DFT results

Q: What does PBEsol+D3(BJ) give for the (100) surface of θ-Al2Cu (I4/mcm) (12.0 Å film)?
A: The vacuum work function is 4.43 eV.

Q: What does r2SCAN+rVV10 give for a bismuth atom occupying a niobium lattice site in hexagonal WNbS4 (No. 187) (1/4 substitution)?
A: The substitution energy is 5.53 eV.

Task: estimate the GGA-PBE result for a neutral Mn-on-Cr antisite in spinel MnCr2S4 (Fd-3m) (28-atom cell, from the pure elements) (remark: not the ground state).
Answer: energy of formation 0.77 eV

Task: estimate the rSCAN result for orthorhombic MnTiSrBaO6 (No. 47).
Answer: largest on-site spin moment 2.732 μB

Q: What does r2SCAN+rVV10 give for a sheet of 2H-WTe2 (3 layers thick)?
A: The harmonic average of the effective mass of holes over crystal directions is 0.385 mₑ.

Q: What does WC give for a (100)-oriented surface of monoclinic Cu4Co (No. 12) (d_slab = 3.7 Å) (remark: doubtful: it includes the strain energy of another functional's geometry)?
A: The specific surface energy is 2.38 J/m2.

Q: What does PET-OMAD-S (machine-learned potential) give for a neutral vacant indium site (site 6 of 6) in trigonal In3P2As (No. 156) (36-atom cell, μi = μi(pure element))?
A: The energy of formation is 3.87 eV.

Q: What does r²SCAN give for a chlorine atom occupying an oxygen lattice site (site 1 of 4) in rhombohedral CdMg6O7 (No. 166) (dopant: Cl, 4.76%) (remark: doubtful)?
A: The total magnetic moment per cell is 0.125 μB and the largest on-site spin moment is 0.010 μB.

Q: What does HSE06 give for a gallium atom occupying an iridium lattice site in rhombohedral IrCdSr3O6 (No. 167) (1/4 substitution)?
A: The total magnetic moment per cell is 4 μB and the largest on-site spin moment is 0.651 μB.

Task: estimate the GGA-PBE result for a chlorine atom occupying a bromine lattice site in orthorhombic In2BrI (No. 38) (1/6 substitution) (remark: doubtful).
Answer: substitution energy -0.13 eV

Q: What does PET-OMat-S+D3(BJ) (machine-learned potential) give for a (11-20)-oriented surface of rhombohedral Na2ClBr (No. 166) (d_slab = 15.9 Å)?
A: The specific surface energy is 0.45 J/m2.

Q: What does HSE06@PBE give for a sheet of Hf3Se5Te (R3) (2 layers)?
A: The calculated bandgap energy is 0.92 eV.

Q: What does GGA-PBE give for the (11-20) surface of rhombohedral Bi (R-3m) (4.6 Å film)?
A: The mean NN distance is 3.073 Å, the film thickness (nucleus to nucleus) is 1.924 Å and the separation of the closest pair of atoms is 3.073 Å.

Task: estimate the GGA-PBEsol result for a (010)-oriented surface of monoclinic CrF2 (No. 14) (d_slab = 4.6 Å).
Answer: vacuum work function 4.86 eV

Q: What does PET-OMat-S (machine-learned potential) give for a (001)-oriented surface of monoclinic Co2Fe2Mn (No. 12) (d_slab = 13.3 Å)?
A: The specific surface energy is 2.74 J/m2.

Task: estimate the GGA-PBE result for a (11-20)-oriented surface of trigonal SnP (No. 164) (d_slab = 4.2 Å).
Answer: ionisation energy 4.45 eV

Task: estimate the MACE-MPA-0 (machine-learned potential) result for a neutral vacant silicon site (site 2 of 2) in orthorhombic GeSi3O8 (No. 65) (24-atom cell, μi = μi(pure element)).
Answer: energy of formation 13.33 eV

Task: estimate the mBJ result for tetragonal Au4CaSrO8 (No. 82).
Answer: harmonic average of the effective mass of holes over crystal directions 1.442 mₑ

Q: What does SevenNet-l3i5 (machine-learned potential) give for a neutral tellurium-on-germanium antisite in hexagonal GeSb2Te4 (28-atom cell, μi = μi(pure element))?
A: The energy of formation is 0.20 eV.

Q: What does GGA-PBEsol give for a (010)-oriented surface of monoclinic CuCoTi2 (No. 11) (d_slab = 7.5 Å)?
A: The DOS near EF (about ±0.2 eV) is 1.018 states/eV per atom.

Q: What does GGA-PBE give for a (001)-oriented surface of monoclinic ScGaO3 (No. 12) (d_slab = 11.7 Å)?
A: The ionisation energy is 6.57 eV.

Task: estimate the PBE+D3(BJ) result for AlN.
Answer: calculated largest gap near EF 4.199 eV and calculated electronic gap between occupied and empty levels 4.199 eV
In the lab, AlN (P63mc) shows a band gap of 6.23 eV (wurtzite).

Q: What does r²SCAN give for a (11-20)-oriented surface of rhombohedral PbSn4S3Te2 (No. 160) (d_slab = 8.6 Å)?
A: The ionisation energy is 4.70 eV.

Task: estimate the GGA-PBE result for a platinum atom occupying a cobalt lattice site in B20 CoSi (No. 198) (1/16 substitution).
Answer: calculated electronic gap between occupied and empty levels 0.000 eV

Q: What does HSE06@PBE give for a selenium atom occupying an iodine lattice site in orthorhombic Ba2OI2 (No. 72) (dopant: Se, 12.5%)?
A: The calculated largest gap near EF is 2.249 eV, the calculated electronic gap between occupied and empty levels is 1.631 eV, the total magnetic moment per cell is 1 μB and the largest on-site spin moment is 0.290 μB.

Task: estimate the EAM (force field) result for the (001) surface of Mo2Fe (Fmmm) (19.3 Å film).
Answer: specific surface energy 2.41 J/m2

Task: estimate the WC result for monoclinic Al2PAs (No. 8).
Answer: calculated largest gap near EF 1.323 eV and calculated electronic gap between occupied and empty levels 1.323 eV

Q: What does rigid-ion Morse (force field) give for a (110)-oriented surface of tetragonal Zn2Mg3O5 (No. 139) (d_slab = 4.3 Å)?
A: The specific surface energy is 1.05 J/m2.

Task: estimate the SCAN result for a (001) film of TiO2 (~14 Å thick).
Answer: conduction band minimum below the vacuum level 3.83 eV

Q: What does WC give for a (11-20)-oriented surface of rhombohedral HgMgS2 (No. 160) (d_slab = 8.1 Å) (remark: doubtful: it includes the strain energy of another functional's geometry)?
A: The specific surface energy is 0.40 J/m2.

Task: estimate the HSEsol result for an iron atom occupying a germanium lattice site in rutile GeO2 (1/8 substitution).
Answer: calculated largest gap near EF 1.798 eV, calculated electronic gap between occupied and empty levels 1.798 eV, total magnetic moment per cell 2 μB and largest on-site spin moment 1.890 μB
In experiments on undoped GeO2 (rutile, P42/mnm), the band gap is 4.68 eV (10 K, optical absorption).

Task: estimate the AM05 result for tetragonal FeCrAs (No. 129) (remark: doubtful).
Answer: E_form -0.15 eV atom⁻¹